K3WO4F (P-43m) by HSE06 => conduction-band effective mass 0.62 m₀
Pt2Al (P63/mmc) by LDA => calculated energy gap 0.00 eV
Au7Pd2In2 (Immm, No. 71) by PBEsol => ΔHf -0.18 eV per atom
β-TeO2 (Pbca), -1.6% uniaxial strain along [001] by r2SCAN+D3(BJ) => calculated direct gap Eg,dir 2.557 eV [experimental value: unstrained TeO2 (Pbca): optical gap 3.7 eV (optical absorption)]
TlPb2F5 (I4/mmm, No. 139) by rev-vdW-DF2 => Hill shear modulus 13.77 GPa, aggregate Young's modulus Y (VRH) 35.95 GPa, C11 93.93 GPa, C12 38.90 GPa, C13 7.58 GPa
MgZrIrAl (F-43m) by MACE-MPA-0 (machine-learned potential) (remark: without LO-TO splitting) => highest Γ-point phonon frequency 354 1/cm
AuCu2GeTe4 (I-42m, No. 121), (001) biaxial strain, ε = +2% by HSE06 => DOS within ~0.2 eV of EF 0.444 states/eV per atom
MgHg2WN4 (I-42m, No. 121) by mBJ => conduction-band effective mass 0.41 m₀
LuTaSe4 (P2/c, No. 13), strained +5.4% in shear between [001] and [010] by PBEsol => hole eff. mass (directional harmonic avg.) 0.339 m₀, E(ε) − E(0) 4.489 meV atom⁻¹, τ_shear 1.189 GPa
MnAu4Mg3 (I4/mmm), +2.25% biaxial strain in the (001) plane, other dimensions held by PBEsol => total magnetic moment per atom 0.51 Bohr magnetons per atom
MgHg2Zn3Te6 (P3m1), -2.4% biaxial strain in the (10-10) plane by PBEsol => hole eff. mass (directional harmonic avg.) 0.126 m₀, E(ε) − E(0) 8.514 meV atom⁻¹, mean in-plane stress (negative in compression) -1.798 GPa
Ba2CaN2 (I4/mmm, No. 139) by PBEsol => ΔHf -0.37 eV per atom
ZrMoCN (P3m1, No. 156) by r2SCAN => crystal density 7.620 g/cm^3, average nearest-neighbor distance ⟨dNN⟩ 2.231 angstrom, unit cell dimension a 3.060 angstrom, length of lattice vector c 11.45 angstrom, ⟨dNN⟩ (Zr site, 6-fold coordination) 2.335 angstrom
Cs2AuRhCl6 (Fm-3m, No. 225) by AM05 (remark: doubtful: it includes the strain energy of another functional's geometry) => ΔHf -1.00 eV per atom
Mg6Te5Se (C2/m), -1.2% uniaxial strain along [010] by PBEsol => volume per atom 24.7 Å^3/atom
Bi2SbS2 (C2/m, No. 12) by r2SCAN => mean radius of the first coordination shell around the antimony site 2.812 angstrom
Cs2NiBrCl5 (I4mm), +2.4% biaxial strain in the (001) plane by r2SCAN (remark: doubtful) => hole eff. mass (directional harmonic avg.) 1.730 m₀
SrMg2Ag (Cmcm, No. 63) by r2SCAN => volume per atom 27.0 Å^3/atom
ZrNb2SiC4 (P3m1) by MACE-MPA-0 (machine-learned potential) => minimum optical phonon frequency ω_min at the Γ point (imaginary modes negative) 66.05 1/cm
ordered LaSi0.25Ge0.75 (Cm, No. 8) by PBEsol => ΔHf -0.84 eV per atom
TiCuAg (P6/mmm, No. 191) by PET-OMAD-S (machine-learned potential) (remark: without LO-TO splitting) => highest Γ-point phonon frequency 274 1/cm
ScPt5In2 (I4/mmm, No. 139), (001) biaxial strain, ε = -0.75% by r2SCAN-L => DOS within ~0.2 eV of EF 0.281 states/eV per atom
Mo2IrPt5 (Amm2, No. 38), (001) biaxial strain, ε = -2% by SOGGA => volume per atom 14.4 Å^3/atom
Fe2CoMn3 (P2/m), -1% biaxial strain in the (010) plane by MEAM (force field) => E(ε) − E(0) 1.881 meV atom⁻¹, mean in-plane stress (negative in compression) -2.580 GPa
ScNi3B2 (P6/mmm, No. 191) by vdW-DF2 => B0 183 GPa
Pb2TaO4 (I4/mmm, No. 139) by SCAN+rVV10 => DOS within ~0.2 eV of EF 0.386 states/eV per atom
AuCuSb (F-43m, No. 216) by PBEsol (remark: without LO-TO splitting) => highest Γ-point phonon frequency 155 1/cm
Ta3MoSe8 (Imm2, No. 44) by r2SCAN+rVV10 (remark: doubtful: it includes the strain energy of another functional's geometry) => ΔHf -0.87 eV per atom
ordered CoMoSi1.5Ge0.5 (P4mm, No. 99) by PET-OMat-S (machine-learned potential) => volume per atom 12.9 Å^3/atom
HfZr2Ru4Ge2Si2 (Immm, No. 71) by r2SCAN => crystal density 9.159 g/cm^3, average nearest-neighbor distance ⟨dNN⟩ 2.535 angstrom, unit cell dimension a 3.849 angstrom, unit-cell edge length b 6.872 angstrom, length of lattice vector c 13.25 angstrom, ⟨dNN⟩ (Ru site, 10-fold coordination) 2.699 angstrom
In3BN2As2 (Cm, No. 8) by r2SCAN => ⟨dNN⟩ (B site, 2-fold coordination) 1.521 angstrom
NpIr2Si2 (P4/nmm) by MS-PBEl (remark: not the ground state) => volume per atom 16.5 Å^3/atom